Computed values

* tetragonal barium dioxide (space group No. 139): an optimally tuned hybrid (PBE-based) tuned SR EXX fraction 34.6 %, Wannier function spread (tuning orbital) 1.80 Å²
* tetragonal Ag8 Hf16 Si1 Te7 (space group No. 99): r²SCAN volume per atom 22.5 Å3/atom
* monoclinic Bi2 C2 K1 Na2 O13 Rb1 Si2 (space group No. 3), (001) facet, against: Si: HSE06, as a correction to r2SCAN+rVV10 ionization potential from the HSE06 hybrid functional 5.06 eV, depth of the HSE06 conduction band minimum below the vacuum level 0.15 eV
* tetragonal As1 Pd5 Y1 (space group No. 123): r²SCAN magnetic moment 0.00 μ_B/atom
* trigonal Sn1 Te36 Zn35 (space group No. 156): r2SCAN+rVV10 ΔHf -0.50 eV/atom
* hexagonal Cu1 Hf5 Sn3 (space group No. 193), (0001) facet: r²SCAN surface energy per unit area 1.65 J/m^2
* triclinic As14 Mg25 Sn2 (space group No. 1), H interstitial defect: r2SCAN+rVV10, against HSE06's band edges donor transition level below the conduction band minimum 0.73 eV, acceptor level above the VBM 0.47 eV, ionization energy of the deepest defect level, measured from the nearer band edge 0.47 eV, formation energy of H_i⁺ at the VBM 0.70 eV
* triclinic O12 Sn4 Ti1 Zr3 (space group No. 1), N substituting for O: the study of a defect (r2SCAN+rVV10, against HSE06's band edges, with one trapped carrier's self-interaction removed) defect formation energy at mid-gap under the most favorable growth conditions 1.53 eV
* orthorhombic Al4 Se3 Zn1 (space group No. 31): r2SCAN+rVV10 volume per atom 23.9 Å3/atom
* Al12O17 (space group P63/mmc): HSE calculated bandgap 4.48 eV
* trigonal Ni2 Sn4 Te1 (space group No. 164): r²SCAN volume per atom 23.4 Å3/atom
* rhombohedral Ba3 O6 U1 (space group No. 148), (213̄4) facet: r2SCAN+rVV10 surface energy per unit area 0.84 J/m^2
* orthorhombic Cu2 La1 Ni1 Sr1 (space group No. 63), (010) facet: RPBE (remark: on (010), next to Cu, La, Ni and Sr) dissociative chemisorption energy of N₂ with fragments on neighbouring sites at the RPBE level -1.38 eV
* monoclinic Au2 Bi1 La4 Y1 (space group No. 12): r2SCAN+rVV10 bulk modulus K 54 GPa
* orthorhombic B12 Ba2 K1 Li1 Se2 (space group No. 20): HSE calculated bandgap 0.95 eV
* tetragonal Bi1 Na1 Se2 (space group No. 141): r2SCAN+rVV10 (remark: without spin-orbit coupling) calculated bandgap 0.76 eV
* orthorhombic Al2 Cd2 O5 (space group No. 46), (211) facet: r²SCAN surface energy per unit area 1.33 J/m^2
* CaRe9Ru50 (space group Pm): r²SCAN volume per atom 13.8 Å3/atom
* trigonal Ga1 I1 O6 Zn1 (space group No. 150): r2SCAN+rVV10 ΔHf -1.15 eV/atom
* rhombohedral Al17 H3 P18 (space group No. 160), (101̄1) facet: r²SCAN surface energy per unit area 1.09 J/m^2
* monoclinic Na1 O6 U1 V1 (space group No. 14): r²SCAN ΔHf -2.85 eV/atom
* rhombohedral Co5 Ir1 (space group No. 160): r²SCAN maximum local magnetic moment 2.02 Bohr magnetons, Js 0.00 T, absolute value of the spin polarization at EF 0.00 %, energy of the lowest non-ferromagnetic order relative to the ferromagnetic state -4 meV per magnetic atom
* NbMnSi (space group Pnma): r²SCAN volume per atom 14.1 Å3/atom [experimental value: NbMnSi (P-62m): volume 14.07 Å³/atom (diffraction)]
* triclinic Al1 Ga3 Li4 N8 Sr4 (space group No. 1): an estimate of Ce³⁺'s light (r2SCAN+U ΔSCF and a learned potential's force constants, scaled to measurement) estimated Ce³⁺ 5d–4f photoluminescence (PL) energy 1.84 eV